First-principles data

TiMoS3Te in #156, pressurized to 4 GPa by rVV10 => lowest q = 0 optical phonon frequency ν_opt (minus sign if imaginary) 33.11 cm^-1
NaCa2TaO5 in #71 by HSE (remark: without LO-TO splitting) => top zone-centre optical mode 766 cm^-1
Ca3ZnO4 in #139 by WC => calculated band gap Eg 2.59 eV
FePt2Pd in #123 by r2SCAN+SOC (remark: not the ground state) => electronic DOS in a window of about ±0.2 eV centered on the Fermi energy 0.712 states/eV per atom, max. atomic spin moment ms 3.297 μB, magnitude of the largest atomic orbital magnetic moment 0.050 μB
Ge2AlTaO6 in #25 by HSE => calculated Eg (direct) 3.400 eV
Ba6Sr2CaZn3 in #35 by WC (remark: doubtful: it includes the strain energy of another functional's geometry) => excess enthalpy over a mechanical mixture of P4mm Ba2SrZn and P4mm Ba2CaZn 1.374 meV atom⁻¹
ordered Ta0.5Nb0.5Si2 in #8 by GGA-PBEsol => formation enthalpy -0.16 eV atom⁻¹
Al5N2P2Sb in #160, [11-20] axis strained uniaxially by +0.75% by r²SCAN (remark: doubtful) => electronic DOS in a window of about ±0.2 eV centered on the Fermi energy 0.178 states/eV per atom
ordered W0.25Mo0.75N in #25 by r²SCAN => electronic DOS in a window of about ±0.2 eV centered on the Fermi energy 0.531 states/eV per atom
FrCdI2Cl in #123 by optPBE-vdW => bulk modulus B0 23 GPa
Ba2Zn4Bi3P in #21, -1.5% (001) biaxial strain by optB88-vdW (remark: doubtful) => electronic DOS in a window of about ±0.2 eV centered on the Fermi energy 0.255 states/eV per atom
SiP (silicon monophosphide) in #166, +1% (0001) biaxial strain by TM => calculated Eg (direct) 1.987 eV [observed: unstrained SiP (Cmc21): band gap 1.71 eV]
Sr2Au in #164 by HSE => calculated band gap Eg 0.00 eV
Cs2KTlF4 in #8 by GGA-PBEsol => mean clamped-ion dielectric constant 2.648, polarization-averaged long-wavelength refractive index 1.627
Ga5N2As3 in #160, pressurized to 3 GPa by MACE-MPA-0 (machine-learned potential) => lowest q = 0 optical phonon frequency ν_opt (minus sign if imaginary) 40.72 cm^-1
α-ZnP2 in P43212, -1.5% uniaxial strain along [001] by HISS => calculated Eg (direct) 2.460 eV [observed: unstrained ZnP2 (P41212): smallest direct gap 2.46 eV (optical spectra)]
Rb2InBiI6 in #146 by GGA-PBEsol => V/N 46.5 Å3/atom
Ruddlesden-Popper distrontium titanate in #139 by LAK => V/N 14.0 Å3/atom [observed: volume 13.58 Å³/atom (diffraction)]
LaY2LuO6 in #156, -0.5% (0001) biaxial strain by r²SCAN => strain perpendicular to the (0001) plane 0.586 %
ordered Al0.5Ga0.5Se in #8 by rVV10 (remark: without LO-TO splitting) => top zone-centre optical mode 389 cm^-1
L21 Ni2ZnGe by rev-vdW-DF2 => formation enthalpy -0.24 eV atom⁻¹
SrCaPt2Ge6 in #38 by HISS => calculated band gap Eg 0.00 eV
SrPtAl2 in #166 by HSE => calculated band gap Eg 0.00 eV
SrMg2Y in #123 by HSE => calculated band gap Eg 0.00 eV
SrLaO4 in Cm, +2.25% biaxial strain in the (100) plane by GGA-PBEsol => E(ε) − E(0) 4.014 meV atom⁻¹, average in-plane stress (tensile positive) 1.731 GPa
ordered Mg0.8Zn0.2O in #166, pressurized to 12 GPa by HSE => calculated Eg (direct) 5.826 eV
CdZn2Se3 in P31m by GGA-PBEsol => formation enthalpy -0.62 eV atom⁻¹
Ag5Sn in #10 by PET-OMAD-S (machine-learned potential) => V/N 17.6 Å3/atom
PtAu3 in #12, +2.4% (001) biaxial strain by r²SCAN (remark: doubtful) => lattice parameter c 4.803 Å
CaScPt2Zn in #119 by GGA-PBEsol => c-axis resistivity–mean free path product 13.80 10⁻¹⁶ Ω m²
Cs2InGaH4 in #38 by r²SCAN => hole conductivity effective mass (directional harmonic mean) 0.241 m_e
MgZnSSe in #115, +3% biaxial strain parallel to (001), zero out-of-plane strain by HSE => calculated band gap Eg 2.99 eV